Simulation summary

DFT-HSE06 gives BaCu2F2SeSrTe (P4/nmm, #129) a calculated bandgap energy of 2.17 eV.
DFT-HSE06 predicts that MnO77Ta13TiW13 (R3, #146) has a calculated bandgap energy of 2.46 eV.
DFT-HSE06 predicts that BaHfSe3 (Pnma, #62) has a calculated bandgap energy of 1.07 eV.
DFT-HSE06 predicts that GdIn15Te8Se16 (Cm) has a calculated bandgap energy of 2.23 eV.
DFT-r2SCAN gives GeNi4Sn (Pmn21, #31) a calculated bandgap energy of 0.00 eV.
DFT-r2SCAN gives Al8Ba3CaO16 (P-31m, #162) a calculated bandgap energy of 5.18 eV.
DFT-r2SCAN gives Mg11PbTe12 (P3m1, #156) a calculated bandgap energy of 1.95 eV.
r2SCAN+D4 gives Bi2P3Ta4 (P63/mmc, #194) a calculated bandgap energy of 0.00 eV.
rev-vdW-DF2 predicts that PbS (P-6m2, #187) has a calculated bandgap energy of 0.53 eV. Measurements on PbS (phase not stated) find a band gap of 0.41 eV (direct, bulk).
DFT-HSE06 predicts that Al3HNa4O14Si3 (Cc, #9) has a calculated bandgap energy of 4.98 eV.
DFT-r2SCAN predicts that monoclinic LaO4V has a calculated bandgap energy of 3.94 eV. Experimentally, it has an optical gap of 3.4 eV (roughly, from a Tauc plot that assumes an indirect gap, at room temperature, by diffuse reflectance, on a polycrystal).
HSE06 with spin-orbit coupling predicts that ZnBe3Te4 (P63mc) has a calculated bandgap energy of 2.17 eV.